1. ScInN2, (110) film, about 9 Å thick ({100} on the underlying cubic axes), with Y for the outermost Sc: r2SCAN electron affinity χ 3.05 eV
2. aluminum monoxycarbide (space group P-6m2), (11-20)-oriented surface, film 8.6 angstroms in thickness: PET-OMat-S (machine-learned potential) surface energy γ 1.34 J m-2
3. beta-zinc pyrovanadate, (110)-oriented surface, film 5.0 angstroms in thickness: HSE06 calculated minimum direct band gap 4.014 eV
4. PbGeCSi (space group R3m): PET-OMat-S (machine-learned potential) single-crystal elastic constant C44 23.02 GPa, Poisson's ratio (Voigt–Reuss–Hill average) 0.278, longitudinal wave velocity of the polycrystalline aggregate 4.297 km s⁻¹, transverse sound velocity v<sub>t</sub> of the polycrystalline aggregate 2.382 km s⁻¹, Debye characteristic temperature from elastic data 288.9 K
5. Li<sub>3</sub>Ag intermetallic (space group Fm-3m), neutral antisite lithium on the silver sublattice, supercell size: 32 atoms, chemical potential limit: Ag-rich: LAK (remark: doubtful: it includes the strain energy of another functional's geometry) defect formation energy 0.70 eV
6. platinum nickel silicide (PtNiSi<sub>2</sub>) (space group Pmn2<sub>1</sub>), (100)-oriented surface, film 7.0 angstroms in thickness: SevenNet-0 (machine-learned potential) surface energy γ 1.04 J m-2
7. LaYB4C4 (space group P4/m), neutral La-on-Y antisite, 40-atom cell, from the pure elements: PBE (remark: doubtful: it includes the strain energy of another functional's geometry) defect formation energy 0.20 eV
8. CdGeSe3 (space group R3m), sheet, 2 layers: r2SCAN (remark: doubtful) vacuum work function 6.60 eV
9. ordered W<sub>0.5</sub>Mo<sub>0.5</sub>SSe (space group P-6m2), neutral selenium monovacancy, 24-atom cell, μ<sub>i</sub> = μ<sub>i</sub>(pure element): MACE-MPA-0+D3(BJ) (machine-learned potential) defect formation energy 2.60 eV
10. zinc metastannate (space group P2/c), aluminum on the tin site, 25% Al-doped: PBE (remark: doubtful: the moment doesn't fit the electron count, so bands are partly filled on this k-mesh) net spin magnetization integrated over the cell 0.875 Bohr magnetons, maximum site-projected spin moment 0.263 Bohr magnetons
11. aluminum indium gallium nitride (Al<sub>4</sub>InGaN<sub>6</sub>) (space group Cm): PET-MAD-S 1.6 (machine-learned potential) incompressibility 189 GPa
12. NiCuAl3 (space group P3m1): EAM (force field) arithmetic mean of the Voigt and Reuss shear moduli 10.75 GPa, Hill Young's modulus E<sub>H</sub> 30.97 GPa, single-crystal elastic constant C11 104.9 GPa, single-crystal elastic constant C12 98.55 GPa, single-crystal elastic constant C13 64.29 GPa, single-crystal elastic constant C33 125.6 GPa
13. zinc-blende aluminum phosphide (space group F-43m), (110)-oriented surface, film 9.7 angstroms in thickness: PW91 electron affinity χ 4.58 eV
14. Ga2TeSe (space group R3m), sheet, 1 layer: HSE06@PBE calculated bandgap energy 1.93 eV [measured: GaTe0.5Se0.5 (alloy, monoclinic, C2/m): band gap 1.8 eV (nanostructure, photoluminescence)]
15. HfSeTe (space group P3m1), 2D sheet, layer number N = 1: PBE density of electronic states g(E) within roughly 0.2 eV on either side of the Fermi level 0.197 states/eV per atom
16. orthorhombic MgGeN2 (space group Pna21), (100) surface, 11.1 Å film: LDA ionisation energy 4.93 eV
17. potassium tantalum oxide (K<sub>3</sub>TaO<sub>8</sub>) (space group I-42m), hafnium on the tantalum site, 1 of 4 replaced: r2SCAN calculated width of the largest electronic gap close to E<sub>F</sub> 3.723 eV, calculated energy of the lowest unoccupied state relative to the highest occupied state 0.000 eV
18. MoWS6 (space group P4cc): rev-vdW-DF2 (remark: doubtful: the cell and its end members may not have kept one structure) energy relative to the composition-weighted average of WS<sub>3</sub> and MoS<sub>3</sub> in their P4/ncc forms -0.288 meV per atom
19. scandium platinum silicide (Sc<sub>2</sub>Pt<sub>3</sub>Si<sub>2</sub>), (010)-oriented film, ~9 Å thick, outermost Sc replaced by Lu: PBEsol vacuum work function 3.54 eV
20. ordered Ga<sub>0.5</sub>Al<sub>0.5</sub>As (space group Cm), (010)-oriented surface, film 6.0 angstroms in thickness: MS2 calculated minimum direct band gap 0.555 eV
21. ordered WSe<sub>1.25</sub>S<sub>0.75</sub> (space group Cm), neutral sulfur monovacancy (site 3 of 3), 24-atom cell, μ<sub>i</sub> = μ<sub>i</sub>(pure element): PBE+D3(BJ) defect formation energy 3.73 eV
22. GeSi<sub>2</sub>N<sub>4</sub> (space group Cc): HSE06 calculated width of the largest electronic gap close to E<sub>F</sub> 5.016 eV, calculated energy of the lowest unoccupied state relative to the highest occupied state 5.016 eV
23. Sn<sub>2</sub>TiS<sub>5</sub>Se (space group P3m1), arsenic on the sulfur site (site 2 of 5), 1 of 20 replaced: PBEsol (remark: doubtful: the moment doesn't fit the electron count, so bands are partly filled on this k-mesh) net spin magnetization integrated over the cell 0.746 Bohr magnetons, maximum site-projected spin moment 0.160 Bohr magnetons
24. hübnerite (manganese tungstate), (001)-oriented surface, film 5.0 angstroms in thickness: PBE electron affinity χ 3.87 eV
25. ordered GaP<sub>0.75</sub>As<sub>0.25</sub> (space group Amm2), neutral phosphorus monovacancy (site 2 of 2), 32-atom cell, μ<sub>i</sub> = μ<sub>i</sub>(pure element): PBE defect formation energy 3.26 eV
26. strontium magnesium arsenide (SrMg<sub>2</sub>As<sub>2</sub>) (space group P-3m1), indium on the magnesium site, ε<sub>biaxial</sub> = -3%, strain plane (0001) in the ordered-cell basis, In doping level 25%: PBE lattice constant a 4.311 angstrom, c lattice constant 7.945 angstrom, doped-site bond distance d<sub>avg</sub>, averaged over the 4 nearest neighbours 2.843 angstrom, relative change in volume per atom 4.938 %
27. MnPd<sub>2</sub>Li intermetallic (space group Fm-3m), (110)-oriented surface, film 8.5 angstroms in thickness: PW91 (remark: doubtful) density of electronic states g(E) within roughly 0.2 eV on either side of the Fermi level 0.393 states/eV per atom
28. ruthenium nickel germanide (RuNiGe<sub>2</sub>) (space group P2<sub>1</sub>), (100)-oriented surface, film 9.5 angstroms in thickness: PET-OMat-S (machine-learned potential) surface energy γ 1.34 J m-2
29. tin silicide (SnSi<sub>5</sub>) (space group C2/m): LDA calculated energy of the lowest unoccupied state relative to the highest occupied state 0.047 eV
30. B2 CoFe (space group Pm-3m), (110) surface, 9.9 Å film: LDA density of electronic states g(E) within roughly 0.2 eV on either side of the Fermi level 0.740 states/eV per atom, maximum site-projected spin moment 2.866 Bohr magnetons
31. SnGeCSi5 (space group Cm): PBEsol calculated bandgap energy 0.00 eV
32. D019 GaTi<sub>3</sub>, indium on the gallium site, 1 of 6 replaced: WC calculated energy of the lowest unoccupied state relative to the highest occupied state 0.000 eV